DFT results

Task: estimate the RPBE result for fcc iridium.
Answer: Drude plasma energy (mean over directions) 10.30 eV and resistivity times mean free path, ρλ (mean over directions) 3.756 10⁻¹⁶ Ω m²
Experimentally, Ir (Fm-3m) has a product of resistivity and mean free path of 3.8 10⁻¹⁶ Ω m² (film, 295 K, by Fuchs' model, Fuchs-Sondheimer fit of resistivity against thickness).